DFT results

Crystal; Space group; Case; Method; Remark; Result; experiment
orthorhombic ZnGeN2; Pna2_1; +3% shear strain between [001] and [010]; PBE; -; hole mass (harmonic mean over directions) 0.491 m_e; -
MgZnW2O8; P2; -; PBEsol; -; hole mass (harmonic mean over directions) 2.342 m_e; -
Gd3GaO6; Cmc2_1; -; PBE+U; -; "lattice constant a 9.072 Å; lattice constant b 11.38 Å; lattice constant c 5.528 Å"; a = 8.993, b = 11.281, c = 5.481 Å (293 K, diffraction, on the paper's own axes)
zincblende SiGe; F-43m; +1.5% biaxial strain in the (001) plane; HSE06; -; computed smallest direct gap 1.843 eV; -
Ag3Bi2SbTe6; P-3m1; -; r²SCAN; -; "density 7.731 g/cm³; mean distance to the nearest neighbour 3.048 Å; lattice constant a 4.398 Å; lattice constant c 20.89 Å; mean distance from the Te site to its 6 nearest neighbours 3.080 Å"; -
Ti2TaNbCo8; R3m; at 5 GPa; PBEsol; -; "lattice constant a 4.645 Å; lattice constant c 22.74 Å; density 9.860 g/cm³; mean distance to the nearest neighbour 2.426 Å; shortest distance from Co to its first shell of neighbours 2.303 Å; longest distance from Co to its first shell of neighbours 2.798 Å"; -
Ca2FeTaO6; P4/mmm; -; PBE; -; volume 12.3 Å³ per atom; -
Co2MoVP4; P-6m2; +3% uniaxial strain along [0001]; LDA; -; "density of states within about 0.2 eV of the Fermi level 0.430 states/eV per atom; energy relative to the unstrained cell 10.09 meV/atom; uniaxial stress, positive in tension 8.766 GPa"; -
LaMn2Li3; P6/mmm; +2.4% uniaxial strain along [1-100]; PBEsol; -; "lattice constant a 5.250 Å; lattice constant c 4.849 Å; density 3.937 g/cm³; mean distance to the nearest neighbour 2.734 Å; shortest distance from La to its first shell of neighbours 3.003 Å; longest distance from La to its first shell of neighbours 3.007 Å"; -
SnSiC2; R3m; +2.4% biaxial strain in the (0001) plane, other dimensions held; PBE0@PBE; -; computed smallest direct gap 3.648 eV; -
h-BN; P6_3/mmc; +1% biaxial strain in the (0001) plane; GW (G0W0 from PBE); -; computed band gap 4.78 eV; unstrained BN (hexagonal, P63/mmc): band gap = 5.8 eV (298 K)
NbZrSi2O8; I-4m2; -; SevenNet-l3i5 (machine-learned potential); -; volume 11.1 Å³ per atom; -
KLuSTe; R3m; -; PET-OMat-S (machine-learned potential); -; formation energy -1.58 eV per atom; -
Ni2Cu3Al5; P4/mmm; -; PBE; -; lowest optical phonon at the zone centre (negative if imaginary) 77.54 cm⁻¹; -
PtNi3Si4; R3; -; PBE; -; formation energy -0.35 eV per atom; -
Ti5CN4; R-3m; -; PBEsol; -; volume 9.4 Å³ per atom; -
Mg4SnSiO8; P3m1; -; PBEsol; -; electron effective mass 0.41 electron masses; -
MgZnTe2; P3m1; +1.5% biaxial strain in the (11-20) plane; CHGNet 0.3.0 (machine-learned potential); -; volume 32.1 Å³ per atom; -
Hf3TiO8; Amm2; -; PBEsol; doubtful; electron effective mass 1.41 electron masses; -
Ag4In; P-6m2; +3.6% biaxial strain in the (0001) plane; PBE; -; density of states within about 0.2 eV of the Fermi level 0.263 states/eV per atom; -
AgAuSn8; C222; on the lattice of NiAuSn8; PBEsol; -; density of states within about 0.2 eV of the Fermi level 0.422 states/eV per atom; -
CuPt-ordered InGaP2; R3m; at 1.5 GPa; HSE06@PBE; -; computed band gap 1.59 eV; Ga0.5In0.5P (CuPt-ordered, R3m) at ambient pressure: band gap = 1.85 eV (298 K, ordered alloy, smallest gap observed)
In3GaSe4; -; sheet, +2% biaxial strain in its plane; PBE; doubtful; electron affinity 4.47 eV; -
CdZn4SSe4; Imm2; +1.2% shear strain between [001] and [100]; PBEsol; -; electron effective mass 0.10 electron masses; -
Cu3S2Se; P-6m2; -; MACE-MPA-0 (machine-learned potential); -; volume 18.3 Å³ per atom; -
wurtzite AlAs; P63mc; +1.5% uniaxial strain along [1-100], other dimensions held; GW (G0W0 from PBEsol); -; computed band gap 2.21 eV; unstrained AlAs (F-43m): band gap = 2.2 eV (298 K)
BiCrO3; P4mm; at 6 GPa; PBEsol; -; magnetic moment 0.59 μB per atom; BiCrO3 (C2/c) at ambient pressure: saturation moment per atom = 0.01 μB (in a saturating field, approximate weak net moment of antiferromagnet, below 120 K)
SnGe; I-4m2; -; PBEsol+SOC; -; volume 22.6 Å³ per atom; -
BaPbZr2O6; Pmm2; +3% uniaxial strain along [001]; HSE06@PBE; -; computed band gap 4.95 eV; -
NbV3C4; Pm-3m; -; PET-OMat-S (machine-learned potential); -; volume 9.7 Å³ per atom; -
TiSn2SiO8; C2/m; -; PBE; -; volume 10.9 Å³ per atom; -
SrCaTi2O6; I-42m; -; WC; doubtful; hole mass (harmonic mean over directions) 1.930 m_e; -